Computed values

crystal  symmetry  theory  modulus of elasticity in shear [GPa]  Young's modulus [GPa]  measured
UMgF6  R-3  r2SCAN+rVV10  20  48  -
Mn2NiHgO6  R-3  GGA-PBE  27  77  -
Os2Ru2CaB4  P-4  GGA-PBE  82  219  -
NiPd6Zn2Tl  P4/nmm  r²SCAN  45  124  -
Ir2ThGe2  I4/mmm  r²SCAN  97  247  -
La3AlI3  Pm-3m  r²SCAN  21.3  54  -
polar orthorhombic ZrO2  -  GGA-PBE  94  241  ZrO2 (monoclinic, P21/c): shear modulus = 96 GPa (polycrystal, 298 K); ZrO2 (phase not stated): Young's modulus = 190 GPa (298 K)
Cu3SrO4  Cmmm  r2SCAN+rVV10  46.8  122  -
SrSeO3  P21/m  r2SCAN+rVV10  33  85  -
V2TiGeB4  P-6m2  r²SCAN  167  403  -
scheelite VTmO4  -  GGA-PBE  61  160  -
alpha-Fe2O3  R-3c  r2SCAN+U  93  243  shear modulus = 91 GPa (hematite, 298 K), Young's modulus = 228 GPa (298 K)
Na2ThF6  P321  r²SCAN  29.1  75  -
Al3Pd2NiY3  P-62m  r²SCAN  39  103  -
La3Al  Pm-3m  r²SCAN  19  49  -
Li2TiSe3  C2/m  r²SCAN  29  71  -